Computed values

At the rev-vdW-DF2 level, CuAlTe2 (P3m1) shows a cell volume per atom of 28.5 Å³ per atom.
According to PBEsol, a neutral phosphorus interstitial in AsLa8P3Te4 (R-3m, no. 166) (32-atom simulation cell, with respect to the elemental phases) has a formation energy of 1.34 eV.
At the LDA level, the (010) Ni2Si2Y3 surface (Immm, no. 71) (slab thickness = 6.1 Å) (remark: doubtful: it includes the strain energy of another functional's geometry) shows an E_surf of 1.71 J/m2.
According to PBEsol, RuSn4 (Ccce, no. 68) has an E_f of -0.12 eV atom⁻¹.
According to PBEsol, a neutral ruthenium interstitial in Al3Ga2RuSc3 (P31m, no. 157) (27-atom supercell) has a density of states within about 0.4 eV of the Fermi energy of 0.500 states/eV per atom.
At the HSE06 level, substitutional gallium on the lead site in K2O3Pb2 (I213, no. 199) (substitution level 1/8) (remark: doubtful: it includes the strain energy of another functional's geometry) shows an energy of substitution of -0.16 eV.
According to PBEsol, Au substituting for Co in Co2ZrSi2 (I4/mmm) (1 in 10) has an energy of substitution of 1.66 eV.
At the HSE06 level, a neutral As vacancy in Ba2HgAsSb (P-1) (30-atom cell) shows a calculated largest gap near EF of 0.826 eV and a calculated HOMO-LUMO energy gap ΔEHL of 0.000 eV.
At the HISS level, the (11-20) surface of Cd2Zn2S3Se (R3m) (10.0 Å film) shows an ionisation energy of 6.80 eV.
According to vdW-DF2, a neutral sulfur-on-gallium antisite defect (next to 1 Ga, 2 S and 1 Se) in a sheet of ordered GaSe0.5S0.5 (32-atom supercell) (remark: doubtful) has an electron affinity (EA) of 5.61 eV.
At the PBEsol level, a neutral vanadium-on-platinum antisite defect (site 2 of 3) in Ni6Pt5V (Immm, no. 71) (36-atom supercell) shows a density of states within about 0.4 eV of the Fermi energy of 1.286 states/eV per atom.
According to HSE12s, the (110) Au3Y4Zn surface (P4/mmm, no. 123) (slab thickness = 10.1 Å) (remark: doubtful: it includes the strain energy of another functional's geometry) has an E_surf of 1.07 J/m2.
At the r2SCAN level, the (110) surface of YTi2Co3 (P4/mmm) (8.4 Å film) shows a work function Φ of 3.69 eV.
According to LDA, LaScRu2O6 (R3) has a magnetization M of 0.20 Bohr magnetons per atom.
At the r2SCAN level, O8Sr2Zr3 (C2/m, no. 12) shows a cell volume per atom of 15.4 Å³ per atom.
According to r2SCAN, a neutral C interstitial in HfN (P63/mmc) (36-atom cell, N-rich) has a formation energy of 4.61 eV.
In the lab, AsSY (Pnma) shows a = 16.889, b = 3.806, c = 3.841 Å (high-resolution synchrotron powder X-ray diffraction, on the paper's own axes). According to r2SCAN, AsSY (Pnma, no. 62) has a cell length a of 17.02 Å, a cell length b of 3.810 Å and a c-axis lattice parameter of 3.848 Å.
According to LDA, the (10-11) CrMgO3 surface (R-3, no. 148) (slab thickness = 8.2 Å) has a maximum local spin moment of 2.366 μB.
At the HSE06 level, the (100) C3Mg2 surface (C2/m, no. 12) (slab thickness = 9.3 Å) shows an E_surf of 1.72 J/m2.
At the MACE-MPA-0 (machine-learned potential) level, TiMo6 (Fmmm) shows an E_f of -0.04 eV atom⁻¹.
At the PBEsol level, a neutral tantalum vacancy in O6Ta2Ti (P42/mnm, no. 136) (36-atom simulation cell, with respect to the elemental phases) (remark: doubtful) shows a formation energy of 1.27 eV.
At the r2SCAN level, substitutional fluorine on the oxygen site (site 1 of 4) in ordered Cd0.25Zn0.75O (P21, no. 4) (substitution level 1/16) shows a cell length a of 5.815 Å, a cell length b of 5.414 Å, a c-axis lattice parameter of 6.760 Å, a mean dopant-site bond length (CN = 4) of 2.183 Å and a volumetric strain based on volume per atom of 0.071 %.
At the PBEsol level, substitutional germanium on the gallium site (site 2 of 5) in As2Ga5In2Sb5 (P1, no. 1) (substitution level 1/10) shows a calculated HOMO-LUMO energy gap ΔEHL of 0.000 eV.
According to PBEsol, Hf4Mo3 (C2/m, no. 12) has a density of states within about 0.4 eV of the Fermi energy of 1.246 states/eV per atom.
At the PET-MAD-S 1.6 (machine-learned potential) level, the (100) Ca2Ga2Sr surface (I4/mmm, no. 139) (slab thickness = 12.1 Å) shows an E_surf of 0.60 J/m2.
According to r2SCAN, the (100) Pd2Y3 surface (P4/mbm, no. 127) (slab thickness = 3.8 Å) has an E_surf of 1.28 J/m2.
At the PBEsol level, the (11-20) Co2HfP2 surface (P-3m1, no. 164) (slab thickness = 12.7 Å) shows a density of states within about 0.2 eV of the Fermi energy of 0.832 states/eV per atom.
According to MACE-MPA-0 (machine-learned potential), CuGaHfSc (F-43m, no. 216) has a polycrystalline longitudinal sound velocity of 4.281 km/s, a transverse elastic wave velocity in the polycrystal of 2.292 km/s and a θD from the mean sound velocity of 292.3 K.
According to r2SCAN, the (11-20) δ-Al3Pd2 surface (slab thickness = 8.4 Å) (remark: doubtful: the k-mesh, or the interpolation on it, may be too coarse) has a density of states within about 0.2 eV of the Fermi energy of 0.362 states/eV per atom.
At the PET-OMat-S (machine-learned potential) level, Pt7SnSb2 (I4/mmm) shows a lowest zone-center optical phonon frequency (negative if imaginary) of 45.88 1/cm.
At the HSE06 level, the (10-11) AgAu2Zn4 surface (R-3m, no. 166) (slab thickness = 7.4 Å) shows a work function Φ of 4.19 eV.
At the PBEsol level, FePd3Ag (C2/m) (remark: doubtful: the cells may differ in a second way, such as a distortion that only some of them made, so their differences needn't come from the stated change) shows a cell volume per atom of 14.4 Å³ per atom.